{"compound": "TiZr2TaN2", "space_group": "Amm2, No. 38", "method": "r2SCAN", "reflectance R at λ = 589 nm [%]": 49.19, "real refractive index (589 nm)": 3.287, "absorption index k at 589 nm": 2.739, "real refractive index (193 nm)": 1.911, "absorption index k at 193 nm": 2.081}
{"compound": "lanthanum chromate(V) (LaCrO4)", "space_group": "I41/a, No. 88", "method": "PBEsol", "formation energy per atom [eV per atom]": -2.7}
{"compound": "ZnSrC2O6", "space_group": "R-3, No. 148", "method": "SOGGA", "mean atomic volume [Å³ per atom]": 11}
{"compound": "PdNO2F6", "space_group": "Cmmm, No. 65", "method": "LDA", "N(E) within ~0.2 eV of EF [states/eV per atom]": 0.780, "spin polarization P close to the Fermi level [%]": -22.59, "largest single-site spin moment (m_max) [μ_B]": 0.191}
{"compound": "Ru2PtNiAl4", "space_group": "P4mm", "system": "on the lattice of Ru2CoNiAl4", "method": "PBEsol", "B0 [GPa]": 255}
{"compound": "Co6MoW", "space_group": "P-6m2, No. 187", "method": "PBEsol", "N(E) within ~0.2 eV of EF [states/eV per atom]": 0.791, "spin polarization P close to the Fermi level [%]": -0.20, "largest single-site spin moment (m_max) [μ_B]": 0.323}
{"compound": "PdCo3Te8", "space_group": "C2/m, No. 12", "method": "HSE06", "computed band-gap energy [eV]": 0.0}
{"compound": "Sb2STe2", "space_group": "Cm, No. 8", "system": "at 4.5 GPa", "method": "r2SCAN+D3(BJ)", "mean atomic volume [Å³ per atom]": 26}
{"compound": "bcc tungsten", "system": "-1.5% uniaxial strain parallel to [110]", "method": "EAM (force field)", "strain-induced change in total energy [meV atom⁻¹]": 4.544, "uniaxial stress (tension positive) [GPa]": -6.253}
{"compound": "SeOH2", "space_group": "Pca21, No. 29", "method": "rev-vdW-DF2", "electron effective mass [m_e]": 0.42}
{"compound": "SrClI", "space_group": "C2/m, No. 12", "method": "rev-vdW-DF2", "remark": "without LO-TO splitting", "highest phonon wavenumber at q = 0 (without LO–TO splitting) [cm-1]": 197}
{"compound": "ε-FeSi-type nickel monosilicide", "method": "OFR2", "N(E) within ~0.2 eV of EF [states/eV per atom]": 0.330}
{"compound": "Ca3Sc3Si2TaO14", "space_group": "P321", "method": "MACE-MPA-0 (machine-learned potential)", "remark": "without LO-TO splitting", "highest phonon wavenumber at q = 0 (without LO–TO splitting) [cm-1]": 913}
{"compound": "AgRu8", "space_group": "I4/mmm, No. 139", "method": "MACE-MPA-0 (machine-learned potential)", "mean atomic volume [Å³ per atom]": 14}
{"compound": "Cr2B3", "space_group": "Cmcm", "method": "PET-OMat-S (machine-learned potential)", "mean atomic volume [Å³ per atom]": 8, "lab value": "volume = 8.10 Å³/atom (diffraction)"}
{"compound": "GaInCdGeN4", "space_group": "I-4, No. 82", "system": "-2% uniaxial strain parallel to [100]", "method": "MS0", "mean atomic volume [Å³ per atom]": 13}